First-principles data

| formula | space group | system | experiment | functional | result |
|---|---|---|---|---|---|
| Ge2Bi2Te5 | Cm | -1% uniaxial strain along [010] | - | DFT (PBEsol) | energy relative to the unstrained cell 1.310 meV/atom; uniaxial stress, positive in tension -1.297 GPa |
| RuSi2 | Fm-3m | on the lattice of CoSi2 | - | optB88-vdW | density of states within about 0.2 eV of the Fermi level 0.618 states/eV per atom; mean Fermi velocity 6.345 10⁵ m/s; elastic constant C11 299.0 GPa; elastic constant C12 339.5 GPa; elastic constant C44 -58.20 GPa |
| KTlAl2F8 | Cmmm | - | - | revPBE | hole mass (harmonic mean over directions) 1.512 m_e |
| alpha-Sn | Fd-3m | - | C11 69 GPa (cubic, single crystal), C12 29 GPa (diamond), C44 36.2 GPa (inelastic neutron scattering); Sn (I41/amd): shear modulus 20.8 GPa (polycrystal, rolled), Young's modulus 55 GPa (298 K) | DFT (LDA) | density of states within about 0.2 eV of the Fermi level 0.029 states/eV per atom; shear modulus (Hill average) 27.84 GPa; Young's modulus (Hill average) 69.43 GPa; elastic constant C11 72.38 GPa; elastic constant C12 32.39 GPa; elastic constant C44 34.75 GPa |
| ordered Mg0.25Cd0.25Zn0.5O | P3m1 | - | - | MACE-MPA-0 (machine-learned potential) | shear modulus (Hill average) 30.65 GPa; Young's modulus (Hill average) 84.05 GPa; elastic constant C11 150.0 GPa; elastic constant C12 85.45 GPa; elastic constant C13 83.59 GPa; elastic constant C33 172.8 GPa |
| fluorite-type PtAl2 | Fm-3m | - | volume 17.20 Å³/atom (diffraction) | DFT (r2SCAN) | volume 17.1 Å³ per atom |
| W3MoGeSi7 | Imm2 | +2.4% biaxial strain in the (001) plane | - | DFT (PBEsol) | volume 14.1 Å³ per atom |
| orthorhombic Mo2C | - | (001) biaxial strain, ε_∥ = +3%, ε_⊥ = 0 | - | MACE-MPA-0 (machine-learned potential) | energy relative to the unstrained cell 44.73 meV/atom; mean in-plane stress, positive in tension 17.64 GPa |
| β-GaAlO3 | C2/m | -3% uniaxial strain along [010] | GaAlO3 (alloy, R-3c): band gap 6.45 eV (film, XPS energy-loss onset) | DFT (PBE) | theoretical band gap 3.24 eV |
| VSe2 | P-3m1 | +2.25% biaxial strain parallel to (0001) | - | PBE+D3(BJ) | density of states within about 0.4 eV of the Fermi level 0.659 states/eV per atom; largest spin moment on one atom 0.622 μB; energy relative to the unstrained cell 6.925 meV/atom; mean in-plane stress, positive in tension 2.602 GPa |
| TaWCo6 | P4/mmm | +0.8% biaxial strain in the (001) plane | - | rSCAN | density of states within about 0.2 eV of the Fermi level 0.852 states/eV per atom |
| In3P2As | P3m1 | - | - | PBE0@PBE | theoretical band gap 1.74 eV |